Calculations on BaSiB₂O₆ [No. 1] with HSE06 yield a calculated bandgap of 7.60 eV.
With r2SCAN+rVV10, we obtain for ZrCl₂ (zirconium(II) chloride) [No. 62] an atomic volume of 22.4 Å^3/atom. When ZrCl2 (R3m) is measured, the volume is 21.33 Å³/atom (diffraction).
Calculations on β-lithium orthophosphate with r²SCAN yield a mass per unit volume of 2.50 g/cc, a decomposition energy ΔE_d (compound minus competing phases) of -152 meV/atom and a cohesive energy per atom of 5.01 eV per atom. When it is measured, the density is 2.46 g/cm³ (lithiophosphate, measured specific gravity).
With r²SCAN, we obtain for U2OsC2 [I4/mmm] a mass per unit volume of 15.25 g/cc, a decomposition energy ΔE_d (compound minus competing phases) of -58 meV/atom, a cohesive energy per atom of 7.14 eV per atom and a Fermi-level density of states of 0.40 per eV per atom.
With PBE, we obtain for Cs₂NaLaH₆ (cesium sodium lanthanum hydride) [No. 225] a mass per unit volume of 3.28 g/cc, a decomposition energy ΔE_d (compound minus competing phases) of 131 meV/atom and a cohesive energy per atom of 2.24 eV per atom.
With r²SCAN, we obtain for OsSi₄As₃P [No. 1] a cohesive energy per atom of 4.55 eV per atom.
Calculations on Cu3Au-type Pt₃Pb (no spin) with r²SCAN yield an atomic volume of 17.1 Å^3/atom. Measurements on Pt3Pb (Pm-3m) find a volume of 16.71 Å³/atom (diffraction).
Calculations on Ba2Fe3As4 [Ibam] with r²SCAN yield a formation energy of -0.69 eV per atom.